## Zr2IBr3 in P-6m2, #187, start: r²SCAN
G0W0 from r2SCAN results
least direct gap by G0W0 from r2SCAN: 1.59 eV
excess of the least direct gap over the band gap by G0W0 from r2SCAN: 0.74 eV

## CaSrGe in Pnma, #62, start: r²SCAN
G0W0 from r2SCAN results
least direct gap by G0W0 from r2SCAN: 1.04 eV
excess of the least direct gap over the band gap by G0W0 from r2SCAN: 0.02 eV

## Sc2ZnSe4 spinel
G0W0 from r2SCAN results
least direct gap by G0W0 from r2SCAN: 1.54 eV
excess of the least direct gap over the band gap by G0W0 from r2SCAN: 0.00 eV
experiment: band gap 1.35 eV (powder, diffuse reflectance)

## AlLuB2O6 in C2/c, #15
G0W0 from r2SCAN results
least direct gap by G0W0 from r2SCAN: 9.43 eV
excess of the least direct gap over the band gap by G0W0 from r2SCAN: 0.16 eV

## HfRa2O4 in I4/mmm, #139, start: r²SCAN
G0W0 from r2SCAN results
least direct gap by G0W0 from r2SCAN: 5.24 eV
excess of the least direct gap over the band gap by G0W0 from r2SCAN: 0.20 eV

## CdHgSe2 in C2/c, #15, start: r²SCAN
G0W0 from r2SCAN results
least direct gap by G0W0 from r2SCAN: 1.95 eV
excess of the least direct gap over the band gap by G0W0 from r2SCAN: 0.06 eV

## AgCsC2 in P4_2/mmc, #131
G0W0 from r2SCAN results
least direct gap by G0W0 from r2SCAN: 4.46 eV
excess of the least direct gap over the band gap by G0W0 from r2SCAN: 0.00 eV

## KYSiSe4 in P21, start: r²SCAN
G0W0 from r2SCAN results
least direct gap by G0W0 from r2SCAN: 3.88 eV
excess of the least direct gap over the band gap by G0W0 from r2SCAN: 0.09 eV

## alpha-LiAlO2 in R-3m, start: r²SCAN
G0W0 from r2SCAN results
least direct gap by G0W0 from r2SCAN: 10.33 eV
excess of the least direct gap over the band gap by G0W0 from r2SCAN: 0.13 eV

## NbCs2OBr5 in I4mm, #107
G0W0 from r2SCAN results
least direct gap by G0W0 from r2SCAN: 3.84 eV
excess of the least direct gap over the band gap by G0W0 from r2SCAN: 0.07 eV

## TiAg2Br6 in P-31m, #162, start: r²SCAN
G0W0 from r2SCAN results
least direct gap by G0W0 from r2SCAN: 1.87 eV
excess of the least direct gap over the band gap by G0W0 from r2SCAN: 0.14 eV

## PdTl2Cl4 in P4/mmm, #123, start: r²SCAN
G0W0 from r2SCAN results
least direct gap by G0W0 from r2SCAN: 3.52 eV
excess of the least direct gap over the band gap by G0W0 from r2SCAN: 0.72 eV